Within DFT (PBEsol), MoNb3 in Cmcm, no. 63 is found to have a frequency of the lowest Γ-point optical mode (negative values denote imaginary frequencies) of 151.9 cm⁻¹, an electron-phonon coupling parameter of 0.825 and an electronic MFP λe (T = 300 K) of 4.932 nm. As measured, MoNb3 (alloy, Im-3m) has an electron–phonon coupling constant of 0.573 (by McMillan's formula, McMillan formula).
CHf4Mg2N in P-3m1, no. 164 was studied in MACE-MPA-0 (machine-learned potential), where its average volume per atom equals 17.5 Å³ per atom.
Ag2BeS4Si in I-4, no. 82 (on the lattice of BeAg2GeS4) was studied in HSE06 hybrid DFT, where its calculated minimum direct energy gap equals 3.412 eV.
Within HSE06 hybrid DFT, K2BeGeTe4 in I-4 (+3% biaxial strain in the (001) plane, other dimensions held) is found to have a calculated minimum direct energy gap of 2.073 eV.
Al4AsP3 in P3m1, no. 156 was studied in PET-OMAD-S (machine-learned potential), where its average volume per atom equals 21.1 Å³ per atom.
hcp Ag (+1.5% shear strain between [11-20] and [0001]) was studied in WC, where its density of states N(E) averaged over approximately EF ± 0.2 eV equals 0.284 states/eV per atom and its average Fermi velocity equals 13.31 10⁵ m/s.
Within r2SCAN meta-GGA, Mo2Si4TiZr in Pm, no. 6 is found to have an average volume per atom of 15.1 Å³ per atom.
Within PET-OMat-S (machine-learned potential), Co3NiV2 in Cmmm, no. 65 (at 10 GPa) (remark: without LO-TO splitting) is found to have a top zone-centre optical mode of 328 cm⁻¹.
Within DFT (PBEsol), Ti3Mo2Co in P4/mmm is found to have a bulk modulus of 185 GPa.
Bi2Si2O7 in C2/m (at 3 GPa) was studied in HSE06 hybrid DFT, where its calculated minimum direct energy gap equals 3.612 eV.
HfSnGe2O8 in C2/m was studied in AM05, where its average volume per atom equals 11.0 Å³ per atom.
InLu5 in P4/mmm, no. 123 was studied in SevenNet-0 (machine-learned potential), where its formation energy per atom equals -0.16 eV atom⁻¹.
F6SnZn in P312, no. 149 was studied in GW (G0W0@PBEsol), where its calculated electronic band gap equals 7.52 eV.
Within r2SCAN meta-GGA, Ga5RhSc in P4/mmm, no. 123 is found to have an average volume per atom of 16.8 Å³ per atom.
Within r2SCAN meta-GGA, Ba3Lu4O9 in R32 is found to have a formation energy per atom of -3.48 eV atom⁻¹.
Be2Hg2STe3 in Pmm2, no. 25 was studied in HSE06 hybrid DFT, where its calculated electronic band gap equals 0.97 eV.
Na3BiS4 in I-42m was studied in GW (G0W0@r2SCAN), where its calculated electronic band gap equals 3.16 eV.
SSeTe4Zn6 in I222, no. 23 (-2.4% biaxial strain in the (010) plane) was studied in DFT (PBEsol), where its elastic strain energy equals 9.286 meV per atom and its mean in-plane normal stress in the tension-positive convention equals -2.776 GPa.
Within DFT (PBEsol), O12Ti6W in R-3, no. 148 is found to have a frequency of the lowest Γ-point optical mode (negative values denote imaginary frequencies) of 107.0 cm⁻¹.
Within HSE06 hybrid DFT, ZnSiBi2 in I-42d is found to have a frequency of the lowest Γ-point optical mode (negative values denote imaginary frequencies) of 35.47 cm⁻¹.
MgBe2P2 in P-3m1 was studied in r2SCAN meta-GGA, where its ρ equals 2.430 g/cm³, its mean nearest-neighbour distance equals 2.300 angstrom, its unit-cell parameter a equals 3.644 angstrom, its cell length c equals 6.196 angstrom and its mean P-site bond distance (CN = 4) equals 2.211 angstrom. Measurements on MgBe2P2 (P-3m1) find a = 3.65, c = 6.222 Å (Guinier X-ray powder diffraction).
AuPd2 in Fm-3m, no. 225 was studied in DFT (PBEsol), where its average volume per atom equals 18.5 Å³ per atom.
Within DFT (PBEsol), Cu2LaSi2 in Fmmm, no. 69 is found to have a density of states N(E) averaged over approximately EF ± 0.4 eV of 0.297 states/eV per atom, a Voigt–Reuss–Hill shear modulus of 75.06 GPa, a Young's modulus E in the Hill approximation of 186.0 GPa, a highest Γ-point phonon frequency of the simulation cell of 382.4 cm⁻¹, a Poisson's ratio from the Hill-averaged bulk and shear moduli of 0.239 and a speed of sound (longitudinal, polycrystalline) of 5.827 km/s.
Within DFT (PBEsol), RbSnAs in P3m1 is found to have a reciprocal of the direction-averaged inverse hole effective mass of 0.282 m_e, a Voigt–Reuss–Hill shear modulus of 15.01 GPa, a Young's modulus E in the Hill approximation of 37.99 GPa, an elastic tensor component C11 of 56.38 GPa and an elastic tensor component C12 of 15.92 GPa.